With DFT-HSE06, we obtain for Ag3AsS3 (R3c) a V/N of 22.7 Å3/atom. Measurements on it find a volume of 20.83 Å³/atom (35 K, diffraction). With DFT-r2SCAN, we obtain for Hf3ZnO (Cmcm) a V/N of 16.2 Å3/atom. Calculations on Zr5Sn2C3 (R-3m) with DFT-r2SCAN yield a V/N of 17.1 Å3/atom. With DFT-PBEsol, we obtain for hexagonal intermetallic HfZr3 (P6_3/mmc) a V/N of 22.3 Å3/atom.